[r2SCAN+rVV10] LaAs2 (space group P1): theoretical smallest direct band-gap energy E_g,dir = 1.08 eV
[r2SCAN+rVV10] Ga5Te6Cl3 (space group Pm): ρ_calc = 4.11 g/cm3, cohesive energy E_c = 3.09 eV atom⁻¹
[derived from harmonic phonons (r2SCAN+U, with PBE+U's Born charges)] lithium molybdenum fluoride (LiMoF₄) (space group No. 65): harmonic volumetric phonon heat capacity ρc_v at 298 K calculated with r²SCAN+U = 2.88 MJ/(m³·K)
[r²SCAN] indium fluoride (InF₃) (space group No. 74): volume = 16.1 A^3/atom [measured: InF3 (R-3c): volume 15.19 Å³/atom (diffraction)]
[linear response in r2SCAN] yttrium carbide (YC₂) (space group No. 12): EPC constant λ = 0.18
[r²SCAN] ZrNb₂ intermetallic (space group No. 227): E_f = 0.06 eV atom⁻¹
[r²SCAN] YPdPt₂ intermetallic (space group No. 123): ρ_calc = 14.14 g/cm3, decomposition energy (negative if stable) = -5 meV per atom, cohesive energy E_c = 5.91 eV atom⁻¹, density of states at the Fermi energy = 0.61 per eV per atom
[HSE06] sodium lithium barium antimonide (NaLiBa₂Sb₂) (space group No. 51): theoretical VBM–CBM gap = 0.94 eV
[r²SCAN] titanium nitride (Ti₄N₅) (space group No. 87): electrical resistivity at 300 K = 78.5 micro-ohm cm
[r²SCAN] Ca5As6P2 (space group C2/m): E_f = -1.04 eV atom⁻¹
[HSE06] Br₃ClNb₂O₂ (space group No. 1): theoretical smallest direct band-gap energy E_g,dir = 1.98 eV
[r2SCAN with independent particles and HSE06's gap, at long wavelengths] AsCsMoO₆ (space group No. 62): long-wavelength birefringence in the independent-particle approximation = 0.082, index of refraction n(λ → ∞) at the independent-particle level = 2.19